Calculated properties

## RuCo4Ni (110) surface (Amm2, orthorhombic), 5.3 Å thin film
DFT-r2SCAN results
work function: 4.4 eV

## linzhiite (iron disilicide), (110) slab, 5.7 Å thin film
optB86b-vdW results
work function: 5.0 eV
experimental value: FeSi2 (Cmce): work function 4.7 eV (film, ultraviolet photoelectron spectroscopy)

## Sr2PdIn2Sn4 (101) surface (I4/mmm, tetragonal), 22.7 Å thin film
DFT-r2SCAN results
work function: 3.8 eV

## ZrMnP (010) surface (Pnma, orthorhombic), 5.4 Å thin film
DFT-r2SCAN results
remark: doubtful
work function: 4.0 eV

## MgScGa (001) surface (Pnma, orthorhombic), 12.5 Å thin film
DFT-r2SCAN results
work function: 4.0 eV

## Y3CoTe (P21/m), (110) surface, 6.9 Å film
DFT-HSE06 results
work function: 3.1 eV

## Sc5SbSe4 (010) surface (Immm, orthorhombic), 9.7 Å thin film
DFT (LDA) results
work function: 3.4 eV

## Si2Te (Cmcm, orthorhombic), nanosheet, 2L
DFT (LDA) results
work function: 4.3 eV

## HfZr2C3 (110) surface (I4/mmm, tetragonal), 9.3 Å thin film
DFT (LDA) results
work function: 4.3 eV

## Sc3Ir2Zn (110) surface (P4/mmm, tetragonal), 9.0 Å thin film
DFT-PBEsol results
work function: 4.0 eV

## Y2CuTe, (010) slab, thickness t ≈ 11 Å (ordered-cell indices), S substitution at the outermost Te sites
DFT-PBEsol results
work function: 3.0 eV

## K2CuNbSe4 (100) surface (Fddd, orthorhombic), 4.3 Å thin film
DFT-HSE06 results
remark: doubtful: a missing or small moment may come from starting with too little spin, or none
work function: 3.6 eV

## cadmium sulphide (110) surface (P42/mnm, tetragonal), 17.5 Å thin film
DFT (LDA) results
remark: doubtful
work function: 5.1 eV
experimental value: CdS (P63mc): work function 4.7 eV

## Co2Pt2Cu (110) surface (Imm2, orthorhombic), 8.5 Å thin film
DFT-r2SCAN results
work function: 5.1 eV

## Ti2In3 (100) surface (P4/m, tetragonal), 10.1 Å thin film
HSEsol results
work function: 4.2 eV

## YSc2Pd3 (101) surface (P4/mmm, tetragonal), 9.4 Å thin film
DFT-HSE06 results
work function: 3.4 eV

## La2O (110) surface (P4/mmm, tetragonal), 12.8 Å thin film
DFT-r2SCAN results
work function: 2.4 eV

## LaPtRhGe2 (100) surface (P4/nmm, tetragonal), 6.4 Å thin film
r²SCAN+SOC results
work function: 4.0 eV

## AgCuNiSn (010) surface (Ama2, orthorhombic), 8.9 Å thin film
DFT-r2SCAN results
work function: 4.4 eV

## VTlF2, (11-20) film, about 10 Å thick (on the ordered crystal's own axes), with Al for the outermost Tl
DFT-HSE06 results
work function: 3.1 eV

## In2Te (P-3m1), (0001) surface, 22.1 Å film
DFT-PBEsol results
work function: 3.9 eV

## Ca2Rh6B (111) surface (Fm-3m, cubic), 9.3 Å thin film
r²SCAN+rVV10 results
work function: 4.0 eV

## Ag2Cu3 (100) surface (P4/mmm, tetragonal), 9.7 Å thin film
DFT-r2SCAN results
work function: 4.3 eV

## AgAl, (100) slab, approximately 9 Å thick, {110} in cubic notation
DFT (LDA) results
work function: 4.1 eV

## Ca2BiAs (110) surface (P4/mmm, tetragonal), 7.5 Å thin film
HLE17 results
work function: 4.4 eV

## BaIrPtGa2 (100) surface (P4/nmm, tetragonal), 8.7 Å thin film
optB88-vdW results
work function: 3.2 eV

## ScNiGa2 (001) surface (Cmcm, orthorhombic), 12.8 Å thin film
BEEF-vdW results
work function: 4.4 eV

## CoAg2Cu (11-20) surface (R3m, rhombohedral), 6.8 Å thin film
DFT-HSE06 results
remark: doubtful: the run may have ended in a false, metastable or unconverged electronic or spin state
work function: 4.1 eV

## MnCo5 (P4/mmm), (110) surface, 5.2 Å film
DFT-r2SCAN results
work function: 4.3 eV

## TiVSn2S8 (P2/m), sheet, 2 layers
r²SCAN+D3(BJ) results
remark: doubtful: the cells may differ in a second way, such as a distortion that only some of them made, so their differences needn't come from the stated change
work function: 6.2 eV

## Sc2SnN (11-20) surface (R-3m, rhombohedral), 9.8 Å thin film
DFT-HSE06 results
work function: 3.0 eV

## Ag2InSe2S (010) surface (Cc, monoclinic), 12.5 Å thin film
DFT-HSE06 results
work function: 6.2 eV